Simulation summary

Measurements on Ag2GeS3 (Cmc21) find a band gap of 1.98 eV (optical absorption edge). r²SCAN gives Ag2GeS3 (Cmc2_1, No. 36) a calculated band gap of 0.94 eV.
GGA-PBEsol gives 1:2 ordered perovskite Ba3MgO9Ta2 a calculated band gap of 3.36 eV.
Experiment gives K2EuSiSe5 (P21/c) a band gap of 2.0 eV (monoclinic). RPBE predicts that K2EuSiSe5 (P21/c) has a calculated band gap of 0.24 eV.
In the lab, I4SeTl6 (P4/mnc) shows a band gap of 1.86 eV (single crystal, indirect). r2SCANh predicts that I4SeTl6 (P4/mnc, No. 128) (on the r2SCAN+rVV10 structure) has a calculated band gap of 2.13 eV.
Experiment gives BeTe (F-43m) a band gap of 2.8 eV (zinc blende, 300 K, indirect, optical reflection). HSE predicts that B3 BeTe (on the r2SCAN structure) has a calculated band gap of 2.69 eV.
In experiments on BiO(IO3) (Pca21), the optical gap is 3.13 eV (orthorhombic, powder, indirect, Tauc plot, UV-vis diffuse reflectance). LC-ωPBE gives BiO(IO3) (Pca21) (on the r2SCAN+rVV10 structure) a calculated band gap of 8.50 eV.
GGA-PBEsol gives AlCl3 (C2/m) a calculated band gap of 5.34 eV.
In the lab, CuP2 (P21/c) shows a band gap of 1.55 eV (optical absorption edge at room temperature). PBE0 gives CuP2 (P2_1/c, No. 14) a calculated band gap of 2.20 eV.
In the lab, BN (F-43m) shows a band gap of 6.36 eV (cubic, indirect). G₀W₀@r2SCAN gives cubic BN (on the r2SCAN structure) a calculated band gap of 6.60 eV.
CAM-B3LYP gives B3Cd4O10Y (Cm, No. 8) (on the r2SCAN structure) a calculated band gap of 6.92 eV.
Experiment gives N3PZn2 (Cmc21) a band gap of 4.2 eV (powder, N K-edge X-ray emission and absorption spectroscopy). G₀W₀@HSE06 gives wurtzite-derived N3PZn2 (on the r2SCAN structure) a calculated band gap of 4.78 eV.
As measured, CdTe (F-43m) has a band gap of 1.5 eV (sphalerite, at Γ). DD-r2SCANH with spin-orbit coupling predicts that CdTe (on the r2SCAN+rVV10 structure) has a calculated band gap of 1.59 eV.